Calculated properties

Sr₂NiMoSe₆ (space group Fm3̄m, #225) by DFT-r2SCAN -> magnetic moment per atom 0.24 μ_B/atom
δ-HAlO₂ (space group Pmn2₁, #31), under 5 GPa pressure by DFT-PBE -> lattice parameter along the a axis 2.841 Å, b-axis lattice constant 4.206 Å, c-axis lattice parameter 4.714 Å, density 3.538 g/cm3, mean nearest-neighbour distance 1.359 Å, shortest O–neighbor distance in the first coordination shell 1.054 Å; vs experimental value: HAlO2 (Pmn21): a = 2.832, b = 4.224, c = 4.713 Å (diffraction, on the paper's own axes); HAlO2 (δ, Pmn21) at ambient pressure: density 3.533 g/cm³
zinc-blende AlP (space group F4̄3m, #216) by PBE+D3 -> calculated bandgap energy 1.59 eV; vs experimental value: band gap 2.5 eV (0 K)
ScAl2N3 (space group P3m1), +1% biaxial strain in the (0001) plane by DFT-PBEsol -> lowest ω_opt(Γ) (< 0 if imaginary) 123.8 cm-1, average ε∞ 5.649
B2 MnV by DFT-PBEsol -> V/N 11.5 Å³/atom; vs experimental value: volume 12.19 Å³/atom (diffraction)
Ru₂NiCu (space group R3̄m, #166) by DFT-PBEsol -> calculated bandgap energy 0.00 eV
Te-I, +1.6% strain applied along the [112̄0] axis by PBE+D3(BJ) -> energy difference ΔE with respect to the unstrained lattice 0.721 meV/atom, uniaxial stress (+ tensile, − compressive) 0.450 GPa
InBN₂ (space group P3m1, #156) by SevenNet-l3i5 (machine-learned potential) -> elastic stiffness constant C11 87.52 GPa, elastic stiffness constant C12 326.1 GPa, elastic stiffness constant C13 123.8 GPa, elastic stiffness constant C33 491.1 GPa, elastic stiffness constant C44 50.53 GPa